First-principles data

We ran HSE06@PBE on monoclinic GeSi3O8 in C2 (at 16 GPa) and found that its calculated E_gap is 6.73 eV.
We ran GGA-PBEsol on tetragonal Ge2ZrTiO6 in I4mm and found that its calculated E_gap is 1.48 eV.
We ran HSE06@PBE on Na7LiB4O10 in P1 (+2% biaxial strain in the (001) plane, other dimensions held) and found that its calculated E_gap is 5.21 eV.
When trigonal Ag2O in P-3m1 (on the lattice of Ag2F) is calculated with r2SCAN meta-GGA, the calculated E_gap is 0.00 eV. Experimentally, unstrained Ag2O (Pn-3m) has a band gap of 1.2 eV (300 K).
We ran GGA-PBE on rhombohedral LiBiO3 in R-3c (+1% biaxial strain in the (0001) plane) and found that its calculated E_gap is 0.53 eV. Experiment gives unstrained LiBiO3 (Pccn) an optical gap of 1.8 eV (diffuse reflectance).
When a sheet of Bi3SbSe3Te3 is calculated with DFT-LDA, the calculated E_gap is 0.46 eV.
We ran GGA-PBE on trigonal BaSr2Ti3O9 in P-3m1 (-1% biaxial strain in the (0001) plane) and found that its calculated E_gap is 1.76 eV.
We ran HSE06 hybrid DFT on tetragonal BaTiO3 (+2% uniaxial strain along [100]) and found that its calculated E_gap is 3.28 eV. When unstrained BaTiO3 (P4mm) is measured, the band gap is 3.15 eV.
We ran GGA-PBEsol on orthorhombic Hf2VTiO8 in Pmm2 and found that its calculated E_gap is 0.00 eV.
When 2H-AlN is calculated with r2SCAN+rVV10, the calculated E_gap is 4.87 eV. Experimentally, it has a band gap of 6.2 eV (wurtzite, 300 K, direct).
When half-Heusler TiNiSi (+1.6% uniaxial strain along [111]) is calculated with GGA-PBEsol, the calculated E_gap is 0.73 eV.
When a sheet of Sn2SSe3 is calculated with GGA-PBEsol, the calculated E_gap is 0.76 eV.
We ran GGA-PBEsol on monoclinic CuCr2S4 in P2/m and found that its calculated E_gap is 0.00 eV. Experimentally, CuCr2S4 (spinel, Fd-3m) has a band gap of 0 eV (metallic, no gap).
We ran DFT-LDA on B2 TiRu in Pm-3m and found that its calculated E_gap is 0.00 eV. Experiment gives TiRu (Pm-3m) a band gap of 0 eV (B2, a metal, no gap).
We ran PBE+D3(BJ) on hexagonal TaMoS4 in P-6m2 (+0.75% shear strain between [1-100] and [11-20]) and found that its calculated E_gap is 0.00 eV.
When hexagonal Na3Bi in P63/mmc is calculated with r2SCAN meta-GGA, the calculated E_gap is 0.00 eV. Experimentally, Na3Bi (monolayer (single triple layer), (001) oriented, P63/mmc) has a band gap of 0.44 eV (monolayer, film, 5 K, scanning tunnelling spectroscopy).